First-principles data

CuAu6Sb (P4/mmm)
functional: r2SCAN
magnitude of the Sb quadrupole coupling constant: 180 MHz
highest Sb NQR frequency: 54.0 MHz

Y2Mg6Zr (P6/mmm)
functional: r2SCAN
formation energy from the elements: 0.0 eV/atom

La6AuZn (I4/mmm)
functional: r2SCAN
magnetization M: 0.0 Bohr magnetons per atom

C12H12CdCl2N2O2 (P-1)
functional: HSE06
calculated smallest direct gap: 3.89 eV
bandgap calculated with spin–orbit coupling (SOC): 3.64 eV

Y2Cu2Au (P4/mbm)
functional: r2SCAN
4d-projected local density of states at the Fermi level per eV per yttrium atom: 1.22
3d-projected local density of states at the Fermi level per eV per copper atom: 0.079
5d-projected local density of states at the Fermi level per eV per gold atom: 0.057

Tl3Ca2NpTe6 (C2/m)
functional: HSE06
calculated band gap E_g: 0.0 eV

Sr2Pd2Ag3 (C2/m)
functional: r2SCAN
nearest-neighbour Pd–Pd distance: 2.71 Å
nearest-neighbour bond length d(Pd–Ag): 2.74 Å
nearest-neighbour Ag–Ag distance: 2.80 Å
nearest-neighbour bond length d(Sr–Pd): 2.99 Å

CsIn2Sn2Cl7 (Imm2)
functional: r²SCAN+SOC
spin splitting ΔE_VB: 13 meV
conduction-band spin splitting Δ_c: 190 meV

LaNiPt2Al4 (R-3m)
functional: r2SCAN
shear modulus μ: 41.9 GPa
Young's modulus E: 112 GPa
lateral contraction ratio ν: 0.33
crystal density: 8.25 g/cc
incompressibility K: 107 GPa
A_U: 4.1

Ti5IrPd4 (P4/mmm)
functional: r2SCAN
B_0: 176 GPa

HfCo4Al (F-43m)
functional: r2SCAN
electronic density of states at the Fermi level N(E_F): 1.07 per eV per atom

Mo8P5 (Pm)
functional: r2SCAN
mean atoms-in-molecules (AIM) charge on Mo: 0.63 e
mean atoms-in-molecules (AIM) charge on P: -1.00 e

beta-lithium aluminide (Fd-3m)
functional: r2SCAN
electron occupation of the 3p subshell per aluminum atom: 2.7
barycentre of the filled part of the Al 3p band referenced to the Fermi energy: -3.30 eV

RaBAsO5 (P3121)
functional: r2SCAN
electron effective mass: 0.47 m_e

La2Rh2Zn (C2/c)
functional: r2SCAN
absorptive part ε_2 of the interband dielectric function averaged from 800 to 2500 nm: 33

NbAuZn4 (P6/mmm)
functional: r2SCAN
atomic volume: 15 Å³ per atom

potassium hexacyanoplatinate(IV) (P-31m)
functional: r2SCAN
atomic volume: 21 Å³ per atom
expt.: volume 21.02 Å³/atom (296 K, diffraction)

MoRhPd (I4mm)
functional: r2SCAN
electric field gradient (EFG) V_zz at palladium nuclei: 4.18 ×10²¹ V/m²
(V_xx − V_yy)/V_zz at the Pd site: 0.00
magnitude of the Pd quadrupole coupling constant: 66.7 MHz
highest Pd NQR frequency: 20.0 MHz

Na4ThS4 (C2/m)
functional: r²SCAN+rVV10
formation energy from the elements: -1.6 eV/atom

NiRh4Ga5 (P4/mmm)
functional: r2SCAN
shear modulus μ: 63.0 GPa
Young's modulus E: 171 GPa
lateral contraction ratio ν: 0.36
crystal density: 10.3 g/cc
incompressibility K: 203 GPa
A_U: 0.88

monoclinic sodium dodecahydro-closo-dodecaborate
functional: r2SCAN
C44: 6.8 GPa
C55: 4.3 GPa
C66: 8.4 GPa
C15: -1.1 GPa
C25: 2.3 GPa
C35: 4.8 GPa

YAl6Si18O2N30 (P1)
functional: r2SCAN
C45: -1.0 GPa
C46: 13.5 GPa
C56: 1.4 GPa

SrLa2GaN (P4/mmm)
functional: r²SCAN+rVV10
bare plasma frequency ω_pl: 2.32 eV
root-mean-square Fermi velocity: 3.20 ×10⁵ m/s
ρλ: 31.0 ×10⁻¹⁶ Ω m²
lowest plasma frequency ω_p: 2.31 eV
largest principal plasma frequency: 2.33 eV
product of resistivity and electron mean free path along the most favourable axis: 30.8 ×10⁻¹⁶ Ω m²

Cs3Ag3Ta2S8 (C2)
functional: r²SCAN+rVV10
hole mass along the b-axis: 0.79 m_e
hole mass 12° off the bc-plane normal: 21 m_e
hole effective mass at 12 degrees from the crystallographic c direction: 30 m_e